{"formula": "TaCrB4", "sg": "P6/mmm", "case": "(11-20) surface, 4.6 Å film", "xc": "DFT-HSE06", "remark": "doubtful", "vacuum work function [eV]": 5.23}
{"formula": "trigonal TiCuAgF₈", "sg": "P3m1", "xc": "HSE12s", "calculated VBM–CBM gap [eV]": 0.00}
{"formula": "tetragonal HfTiZr₆Pd₄", "sg": "I4mm", "xc": "LAK", "density of states N(E) averaged over approximately E_F ± 0.4 eV [states/eV per atom]": 0.672}
{"formula": "(1 0 0) tetragonal Pb₂FeTaO₆ surface", "sg": "I4/m", "case": "5.6-Å-thick slab", "xc": "DFT-PBEsol", "remark": "not the ground state", "maximum local spin moment [μB]": 3.598}
{"formula": "tetragonal MoGe₂", "case": "manganese on the germanium site (MnGe), with 25% manganese", "xc": "DFT-r2SCAN", "density of states N(E) averaged over approximately E_F ± 0.4 eV [states/eV per atom]": 0.514, "DOS spin polarization near E_F [%]": 51.98, "net spin magnetic moment per cell [μB]": 3.233, "maximum local spin moment [μB]": 3.761}
{"formula": "monoclinic K₂NH₅", "sg": "Cm", "xc": "DFT-HSE06", "calculated VBM–CBM gap [eV]": 4.74}
{"formula": "tetragonal RuPtNi₂", "sg": "P4/mmm", "xc": "DFT (LDA)", "remark": "doubtful", "⟨v_F⟩ [10⁵ m/s]": 2.917}
{"formula": "monoclinic Ga₄Al₁₁SiP₄Sb₁₂", "sg": "Cm", "xc": "DFT-r2SCAN", "unit cell dimension a [Å]": 13.85, "lattice constant b [Å]": 16.89, "cell length c [Å]": 10.07}
{"formula": "(1 1 0) tetragonal Co₈Si surface", "sg": "I4/mmm", "case": "10.4-Å-thick slab", "xc": "DFT-PBEsol", "density of states N(E) averaged over approximately E_F ± 0.2 eV [states/eV per atom]": 1.233, "DOS spin polarization near E_F [%]": -61.19, "maximum local spin moment [μB]": 1.658}
{"formula": "Mg3Ga2O6", "sg": "R3m", "case": "neutral Mg vacancy (site 1 of 3), 33-atom cell", "xc": "revPBE0", "calculated largest energy gap near the Fermi level [eV]": 1.986, "calculated energy separation between the highest filled and lowest empty states [eV]": 0.000, "net spin magnetic moment per cell [μB]": 2, "maximum local spin moment [μB]": 0.667}
{"formula": "orthorhombic GaAl₂As₃", "sg": "Cmc2₁", "xc": "MACE-MPA-0 (machine-learned potential)", "G_VRH [GPa]": 33.64, "Hill-averaged Young's modulus [GPa]": 88.28, "polycrystalline Poisson's ratio ν (Hill average)": 0.312, "empirically predicted hardness H_V [GPa]": 5.079, "longitudinal wave speed c_L in a polycrystal [km/s]": 5.490, "transverse elastic wave velocity in the polycrystal [km/s]": 2.868}
{"formula": "InBi", "sg": "P-6m2", "xc": "DFT-PBEsol", "cell volume per atom [Å³ per atom]": 28.3, "expt.": "InBi (P4/nmm): volume = 29.88 Å³/atom (diffraction)"}
{"formula": "rhombohedral Ni₃C", "case": "chlorine on the carbon site (ClC), with 12.5% chlorine", "xc": "DFT-r2SCAN", "unit cell dimension a [Å]": 4.639, "cell length c [Å]": 12.81, "mean distance between the dopant and its 6 nearest neighbours [Å]": 2.115, "per-atom volume change ΔV/V_0 [%]": 3.824}
{"formula": "orthorhombic CuInS₂", "sg": "Pna2₁", "xc": "PET-OMat-S (machine-learned potential)", "remark": "without LO-TO splitting", "top zone-centre optical mode [cm^-1]": 314, "expt.": "CuInS2 (I-42d): highest zone-centre phonon = 328 cm⁻¹ (infrared spectroscopy)"}
{"formula": "Mg2AgO6I", "sg": "R3", "xc": "DFT-HSE06", "remark": "doubtful", "calculated largest energy gap near the Fermi level [eV]": 2.416}
{"formula": "TiWMo2Si8", "sg": "P4/mmm", "case": "neutral Si vacancy (next to 1 Mo, 5 Si and 4 Ti), 48-atom cell, from the pure elements", "xc": "PET-MAD-S 1.6 (machine-learned potential)", "energy of formation [eV]": 1.93}